First-principles data

| compound | space group | system | theory | remark | result | experimental value |
|---|---|---|---|---|---|---|
| tetragonal ordered Mo₀.₅W₀.₅S₃ | P4/n | - | DD-r2SCANH | - | calculated band gap 2.02 eV | - |
| trigonal silver aluminium sulfide (AgAlS₂) | P3m1 | - | HSE06 | - | formation energy -0.83 eV per atom | - |
| rhombohedral CdSnSeTe | R-3m | - | rev-vdW-DF2 | - | lowest optical phonon at the zone centre (negative if imaginary) 30.23 cm⁻¹ | - |
| Sc4S7O | Cm | - | HSE06 | - | hole mass (harmonic mean over directions) 0.730 m_e | - |
| HfPtSSe3 | P3m1 | at 1.5 GPa | r2SCAN+rVV10 | - | volume 22.0 Å³ per atom | - |
| Ti2PdRhZn2In2 | P-4m2 | - | HSE06 | - | density of states within about 0.2 eV of the Fermi level 0.244 states/eV per atom | - |
| InGaAl2N4 | P3m1 | - | GGA-PBEsol | without LO-TO splitting | highest zone-center phonon 781 cm⁻¹ | - |
| rhombohedral In₅Al₂AsSb₆ | R3m | - | HSE06 | - | formation energy -0.25 eV per atom | - |
| tetragonal BaAgSb | I4₁md | - | HSE06 | - | calculated band gap 0.67 eV | - |
| monoclinic ordered Y₂Al₀.₅Ga₀.₅N₃ | C2/m | - | r2SCAN+D3(BJ) | - | electron effective mass 0.34 electron masses | - |
| monoclinic ZnSbAs₂ | Cm | - | r²SCAN | doubtful | mean Fermi velocity 7.484 10⁵ m/s | - |
| BeCdHg3Te5 | P1 | - | PET-OMat-S (machine-learned potential) | - | formation energy -0.25 eV per atom | - |
| cinnabar-type cadmium telluride | P3₁21 | - | DD-RSH-CAM | - | calculated smallest direct gap 1.055 eV | CdTe (cubic, F-43m): band gap = 1.45 eV |
| 2H delafossite silver aluminate | - | - | PET-OMAD-S+D3(BJ) (machine-learned potential) | - | volume 10.7 Å³ per atom | volume = 11.09 Å³/atom (diffraction) |
| triclinic ordered Mg₀.₅Cd₀.₅Se₀.₂₅S₀.₇₅ | P1 | - | GGA-PBEsol | - | formation energy -0.93 eV per atom | - |
| rhombohedral CNH₆F | R3m | biaxial ε_∥ = +1%, (0001) plane | rVV10 | - | volume 8.4 Å³ per atom | - |